{"formula": "MgAl2O4", "sg": "Cmcm", "xc": "DD-RSH-CAM", "calculated largest spacing between adjacent energy levels near the Fermi level [eV]": 9.382, "calculated HOMO-LUMO gap [eV]": 9.382}
{"formula": "Co3NiAs3S5", "sg": "R3", "case": "Zn substituting for Co, 1 in 6", "xc": "HSE06", "substitution energy [eV]": 0.20}
{"formula": "Mg2MnNi3 (10-10)", "sg": "P63/mmc", "case": "4.2 Å thick", "xc": "r2SCAN", "density of states N(E) averaged over approximately E_F ± 0.2 eV [states/eV per atom]": 0.608, "spin polarisation of the electronic states near the Fermi level [%]": -42.37, "largest atomic spin magnetic moment [μ_B]": 3.659}
{"formula": "Ti2MoAl5", "sg": "P4/mmm", "case": "Zr substituting for Ti (site 2 of 2), on 1 of 8 sublattice sites", "xc": "GAM", "density of states N(E) averaged over approximately E_F ± 0.4 eV [states/eV per atom]": 0.739}
{"formula": "Mg4Ag2Au4InHg", "sg": "P2/m", "xc": "r2SCAN", "density of states N(E) averaged over approximately E_F ± 0.4 eV [states/eV per atom]": 0.244, "mixing energy relative to Mg4Ag6InHg and Mg4Au6InHg in the P2/m structure [meV per atom]": -41.21}
{"formula": "gamma-nickel orthosilicate", "xc": "BEEF-vdW", "largest atomic spin magnetic moment [μ_B]": 1.582, "measured": "Ni2SiO4 (Pnma): ordered moment = 2.03 μB (for Ni, 2 K, neutron powder diffraction)"}
{"formula": "CaPd2GaGe (100)", "sg": "P4/nmm", "case": "4.2 Å thick", "xc": "PBEsol", "density of states N(E) averaged over approximately E_F ± 0.2 eV [states/eV per atom]": 0.586}
{"formula": "Ti2ZnAl3 (100)", "sg": "Cmmm", "case": "3.8 Å thick", "xc": "HSE12s", "calculated band gap [eV]": 0.00}
{"formula": "NbV3S8", "sg": "Imm2", "xc": "rVV10", "ΔE_f [eV per atom]": -1.03}
{"formula": "In2Ga2S3Se", "sg": "Cm", "case": "atomically thin sheet, thickness 1 layer", "xc": "r2SCAN+D3(BJ)", "remark": "doubtful", "ionisation energy [eV]": 6.48}
{"formula": "NbRuAu (100)", "sg": "Cmcm", "case": "6.1 Å thick", "xc": "PBEsol", "electron work function [eV]": 4.34}
{"formula": "Y2Rh2Zn (010)", "sg": "Immm", "case": "11.6 Å thick", "xc": "optB88-vdW", "density of states N(E) averaged over approximately E_F ± 0.2 eV [states/eV per atom]": 0.550}
{"formula": "HfV2Ga4 (101)", "sg": "I4/mmm", "case": "12.0 Å thick", "xc": "r2SCAN+D3(BJ)-ATM+SOC", "electron work function [eV]": 4.68}
{"formula": "HfPtPd2", "sg": "I4/mmm", "xc": "rev-vdW-DF2", "remark": "doubtful: it includes the strain energy of another functional's geometry", "ΔE_f [eV per atom]": -0.91}
{"formula": "Ti6ZnBi", "sg": "Pm-3", "xc": "rev-vdW-DF2", "density of states N(E) averaged over approximately E_F ± 0.4 eV [states/eV per atom]": 1.416}
{"formula": "Pd5Ag", "sg": "P4/mmm", "xc": "PBEsol", "density of states N(E) averaged over approximately E_F ± 0.4 eV [states/eV per atom]": 1.422}